When HfV3Ga2N2 (space group P3m1) is calculated with GGA-PBEsol, the phonon-limited resistivity at 300 K is 51.2 μΩ cm.
We ran PET-OMat-S (machine-learned potential) on RbIrS2 (space group R3m) and found that its volume is 21.7 Å³ per atom.
We ran r²SCAN on tetragonal ordered Sc0.5Al0.5N (space group P4/nmm) and found that its bulk modulus is 226 GPa.
When hexagonal VP (space group P-6m2) is calculated with PET-MAD-S 1.6 (machine-learned potential), the volume is 13.2 Å³ per atom. As measured, VP (P63/mmc) has a volume of 13.62 Å³/atom (diffraction).
We ran AM05 on Mg5NbO6 (space group C2/m) (remark: doubtful: a missing or small moment may come from starting with too little spin, or none) and found that its density of states within about 0.4 eV of the Fermi level is 0.582 states/eV per atom.
When PdIn2 (space group I4/mcm) (-0.8% biaxial strain in the (100) plane) is calculated with HSE (remark: without LO-TO splitting), the highest zone-center phonon is 197 cm⁻¹.
We ran MACE-MPA-0 (machine-learned potential) on hexagonal TiZn3 (space group P6_3/mmc) and found that its volume is 14.9 Å³ per atom. Experimentally, TiZn3 (Pm-3m) has a volume of 15.20 Å³/atom (diffraction).
When cubic ZrV4W (space group F-43m) (9 GPa) is calculated with LDA, the volume is 13.9 Å³ per atom.